DFT results

* BiGaPd₂Hf₂ [P-4m2]: HSE06 hybrid DFT mean atomic volume 20.5 Å3/atom
* AlMn₂B₂ MAB phase, (001)-plane biaxial strain: +2.4%: GGA-PBEsol mean atomic volume 9.2 Å3/atom [expt.: unstrained AlMn2B2 (Cmmm): volume = 9.35 Å³/atom (diffraction)]
* SnZnO₃ [I4/mcm]: r2SCAN meta-GGA mean atomic volume 11.8 Å3/atom
* TaB [Fm-3m]: MS1 mean atomic volume 11.9 Å3/atom [expt.: TaB (Cmcm): volume = 11.21 Å³/atom (diffraction)]
* Mn₂B [I4/mcm], under uniaxial strain of -3% in the [100] direction: BEEF-vdW mean atomic volume 8.7 Å3/atom [expt.: unstrained Mn2B (I4/mcm): volume = 9.29 Å³/atom (diffraction)]
* LaIr2Sn2 [I4/mmm]: SOGGA mean atomic volume 21.3 Å3/atom
* Pb₂PtLaSi [I4mm], under uniaxial strain of -2.4% in the [110] direction: PET-OMAD-S (machine-learned potential) mean atomic volume 24.1 Å3/atom
* Ga₂Fe₃Si₄ [Cmcm]: r2SCAN meta-GGA mean atomic volume 12.3 Å3/atom
* BiTe [Fm-3m]: PET-OMAD-S (machine-learned potential) mean atomic volume 32.6 Å3/atom [expt.: volume = 33.85 Å³/atom (diffraction)]
* ZnCdSi₂O₆ [P3m1]: r2SCAN meta-GGA mean atomic volume 10.3 Å3/atom
* AlAuHf₂ [I4/mmm]: PET-MAD-S 1.6 (machine-learned potential) mean atomic volume 18.3 Å3/atom
* Sc2Cr2CSi2 [C2/m]: r2SCAN meta-GGA mean atomic volume 14.2 Å3/atom
* TaPb₂ScO₆ [P4/mbm], under uniaxial strain of -2% in the [100] direction: r2SCAN meta-GGA mean atomic volume 13.3 Å3/atom
* Ca₃SiO [Imma], under uniaxial strain of -2% in the [100] direction: HSE06 hybrid DFT mean atomic volume 20.6 Å3/atom [expt.: unstrained Ca3SiO (Pnma): volume = 20.98 Å³/atom (diffraction)]
* Sn2Ta2SSe7 [P3m1], -0.8% biaxial strain in the (0001) plane: r2SCAN+D3(BJ) mean atomic volume 23.6 Å3/atom
* Ag₆GeSO₈ [I4₁/amd]: SevenNet-l3i5 (machine-learned potential) mean atomic volume 14.6 Å3/atom [expt.: volume = 14.42 Å³/atom (diffraction)]
* ordered Mg₀.₂Zn₀.₈O [Immm], (001)-plane biaxial strain: -1%: rigid-ion Morse (force field) mean atomic volume 9.0 Å3/atom
* KCN5O2 [Cc], -0.5% biaxial strain in the (001) plane: PET-MAD-S 1.6 (machine-learned potential) mean atomic volume 14.0 Å3/atom
* Be₂Cd₃STe₄ [Cm]: PET-OMAD-S (machine-learned potential) mean atomic volume 26.8 Å3/atom
* Ga2AsP [Pmc21]: r2SCAN meta-GGA mean atomic volume 21.5 Å3/atom
* hcp Cu [P63/mmc]: BEEF-vdW mean atomic volume 12.3 Å3/atom [expt.: Cu (Fm-3m): volume = 11.60 Å³/atom (diffraction)]
* Co₈AgNiPt₂ [P2/m]: GGA-PBEsol mean atomic volume 11.8 Å3/atom
* NiAg2Mn2O6 [R-3]: HSE06 hybrid DFT (remark: not the ground state) mean atomic volume 11.5 Å3/atom
* Al₇P₂As₄Sb [R3m], P = 4 GPa: GGA-PBEsol mean atomic volume 21.9 Å3/atom